Simulation summary

* Hf2AsTe2 [R-3m]: r2SCAN atomic volume 26.8 Å³/atom
* ScTi2N3 [Immm]: r2SCAN atomic volume 10.0 Å³/atom
* HfTa2Se6 [C2/m]: r2SCAN atomic volume 24.2 Å³/atom
* Na3B7O12 [P-1]: r2SCAN atomic volume 10.6 Å³/atom; vs observed: volume 10.55 Å³/atom (diffraction)
* TlY5Te4 [I4/m]: r2SCAN atomic volume 29.6 Å³/atom
* SnSbTe3 [P21/m]: r²SCAN+rVV10 atomic volume 32.4 Å³/atom
* CaMg5Sb4 [P-3m1]: r²SCAN+rVV10 atomic volume 27.0 Å³/atom
* Sb4O5I2 [P21/c]: r²SCAN+D4 atomic volume 22.6 Å³/atom
* PtIrTe3 [R-3m]: r²SCAN+rVV10 atomic volume 23.7 Å³/atom
* beta-CdIn2Se4 [I-4]: HSE06+D3 atomic volume 27.5 Å³/atom
* alpha-CuVO3: r2SCAN atomic volume 11.0 Å³/atom
* Zr3In [Pm-3m]: revTPSS atomic volume 21.6 Å³/atom; vs observed: volume 22.18 Å³/atom (diffraction)